{"compound": "Pb3GeO5", "space_group": "P21", "experimental value": "volume = 16.69 Å³/atom (diffraction)", "method": "GGA-PBE", "atomic volume [Å^3/atom]": 18.2}
{"compound": "NiTi₂N₃", "space_group": "C2/m, #12", "method": "r2SCAN meta-GGA", "total magnetic moment per atom [Bohr magnetons per atom]": 0.00}
{"compound": "Zr₃AlN", "space_group": "Cmcm, #63", "method": "r2SCAN+rVV10", "calculated electronic band gap [eV]": 0.00}
{"compound": "Na₁₃Ni₇O₂₀", "space_group": "P1̄, #2", "method": "r2SCAN+U", "density [g/cm³]": 4.27, "energy relative to the most stable decomposition products [meV per atom]": 64}
{"compound": "MnBr2", "space_group": "P-1", "system": "transition: Curie", "experimental value": "MnBr2 (P-3m1): Curie-Weiss temperature = -2 K", "method": "r2SCAN+U+rVV10 fit to orders", "Weiss constant from a fit to ordered spin states [K]": -55, "magnon band width W_mag (fit to spin configurations) [meV]": 18, "spin-wave stiffness constant from a fit to the energies of magnetic configurations [meV Å²]": 18}
{"compound": "Sc₂CoNiGa₂", "space_group": "Pmc2₁, #26", "method": "GGA-PBE", "density [g/cm³]": 6.11, "energy relative to the most stable decomposition products [meV per atom]": -3, "atomisation energy per atom [eV/atom]": 4.47, "electronic density of states at the Fermi level N(E_F) [per eV per atom]": 0.53}
{"compound": "WSiI₂Cl₅", "space_group": "P2₁/m, #11", "method": "r2SCAN+U+rVV10", "atomic volume [Å^3/atom]": 32.3}
{"compound": "KTcCl6", "space_group": "I-4", "method": "HSE06 hybrid DFT", "calculated electronic band gap [eV]": 0.58}
{"compound": "L12 TmPt₃", "method": "GGA-PBE", "modulus of rigidity (G) [GPa]": 78.1, "modulus of elasticity [GPa]": 205}
{"compound": "Sr₃Co₂Rh₄Si₆", "space_group": "I4̄m2, #119", "method": "r2SCAN meta-GGA", "formation energy per atom [eV/atom]": -0.79}
{"compound": "NaTlPbO2", "space_group": "P21/m", "method": "r2SCAN+rVV10", "bulk modulus B_0 [GPa]": 36}
{"compound": "FeSc₂CrN₄", "space_group": "C2, #5", "method": "HSE06 hybrid DFT", "calculated electronic band gap [eV]": 1.57}
{"compound": "Cs₃Co₂S₅", "space_group": "C2/m, #12", "method": "r2SCAN meta-GGA", "total magnetic moment per atom [Bohr magnetons per atom]": 0.00}
{"compound": "La₂Pt₂Sb", "space_group": "P4/mbm, #127", "method": "GGA-PBE", "density [g/cm³]": 10.47, "energy relative to the most stable decomposition products [meV per atom]": 41, "atomisation energy per atom [eV/atom]": 5.58, "electronic density of states at the Fermi level N(E_F) [per eV per atom]": 0.73}
{"compound": "LiGaGeSe₄", "space_group": "I4̄, #82", "method": "HSE06 hybrid DFT", "calculated electronic band gap [eV]": 2.81}
{"compound": "LiMn₂N₂", "space_group": "I4/mmm, #139", "method": "r2SCAN meta-GGA", "atomic volume [Å^3/atom]": 10.5}